Calculated properties

Fe1 Mn1 O6 Pb2 in P4/mmm
functional: GGA-PBE
remark: doubtful: it includes the strain energy of another functional's geometry
formation energy from the elements: -1.39 eV atom⁻¹

Ag2 Co1 Mn1 O3 in P212121
functional: PBE+U
formation energy from the elements: -0.98 eV atom⁻¹

Co6 Ta1 W1 in P-6m2, +1.2% uniaxial strain along [11-20]
functional: GGA-PBEsol
volume: 11.5 Å3/atom

CdZnSe2 in P3m1, +0.5% biaxial strain in the (0001) plane
functional: GGA-PBEsol
strain perpendicular to the (0001) plane: -0.361 %

Mg1 O4 Sr1 V1 in I4mm
functional: GGA-PBEsol
net magnetic moment μ: 0.12 μB/atom

monoclinic ZrO2 in P21/c, -1.5% biaxial strain in the (010) plane
functional: LDA
volume: 11.0 Å3/atom
lab value: unstrained ZrO2 (P21/c): volume = 11.70 Å³/atom (diffraction)

wurtzite gallium mononitride in P63mc, at 3 GPa
functional: PBE0@PBE
computed bandgap energy: 3.72 eV
lab value: GaN (P63mc) at ambient pressure: band gap = 3.4 eV (bulk)

Co1 Ni2 Si3 Zr3 in P3m1
functional: GGA-PBE
formation energy from the elements: -0.46 eV atom⁻¹

Ni1 Sb2 Tl1 in P-4m2, on the lattice of TlAlSb2
functional: GGA-PBEsol
elastic stiffness c13: 6.25 GPa
elastic stiffness c33: 12.49 GPa
elastic stiffness c44: 6.68 GPa
ν (Hill average): 0.249
longitudinal sound speed in the polycrystalline material: 2.086 km/s
S-wave velocity of the polycrystalline material: 1.207 km/s

Bi2 Ni3 Sn2 in C2/m
functional: WC
volume: 19.2 Å3/atom

Al1 Lu2 O6 Sc1 in I4/m, at 4 GPa
functional: GGA-PBEsol
remark: doubtful
hole eff. mass (directional harmonic avg.): 1.322 mₑ

ordered PbZr0.5Ti0.5O3 in P4mm, -1% biaxial strain in the (001) plane
functional: SevenNet-l3i5+D3(BJ) (machine-learned potential)
energy relative to the unstrained structure: 1.271 meV per atom
mean in-plane normal stress in the tension-positive convention: -1.407 GPa

Ba1 Si2 Zr1 in Amm2
functional: MACE-MPA-0 (machine-learned potential)
formation energy from the elements: -0.38 eV atom⁻¹

rock-salt tin monocarbide
functional: PET-MAD-S 1.6 (machine-learned potential)
remark: doubtful: it includes the strain energy of another functional's geometry
ΔE (vs. Imm2 phase): 219.6 meV per atom

Al3 As2 B1 P2 in Pmm2
functional: HSE
computed direct band gap: 1.444 eV

Ti2P in P-62m
functional: GGA-PBE
computed bandgap energy: 0.00 eV

ordered GeS0.5Se0.25Te0.25 in Cm, +3% uniaxial strain along [001]
functional: GGA-PBEsol
computed bandgap energy: 0.20 eV

Ge1 Ir1 Pt1 Si1 in Pm, -1% biaxial strain in the (010) plane
functional: PET-OMat-S (machine-learned potential)
energy relative to the unstrained structure: 1.966 meV per atom
mean in-plane normal stress in the tension-positive convention: -2.091 GPa

RhCu3 in Cmmm, +0.75% biaxial strain in the (001) plane
functional: PET-OMAD-S (machine-learned potential)
energy relative to the unstrained structure: 1.136 meV per atom
mean in-plane normal stress in the tension-positive convention: 2.004 GPa

C2 Hf1 Si1 in P63mc
functional: GGA-PBEsol
elastic-constant Debye temperature T_D: 393.9 K

ordered Cs0.5Li0.5Cl0.5Br0.5 in R3m, at 1 GPa
functional: HSE06@PBE
computed direct band gap: 5.365 eV

zinc-blende iron mononitride in F-43m
functional: GGA-PBE
remark: doubtful
N(E) within ~0.4 eV of E_F: 0.678 states/eV per atom

ordered Si0.5Ge0.5 in P-3m1
functional: GFN1-xTB (tight binding)
arithmetic mean of the Voigt and Reuss shear moduli: 37.69 GPa
Young's modulus (Voigt–Reuss–Hill average): 97.42 GPa
elastic stiffness c11: 136.2 GPa
elastic stiffness c12: 56.50 GPa
elastic stiffness c13: 41.42 GPa
elastic stiffness c33: 152.8 GPa

AlB2N3 in C2/m, at 1.5 GPa
functional: rev-vdW-DF2
computed bandgap energy: 2.67 eV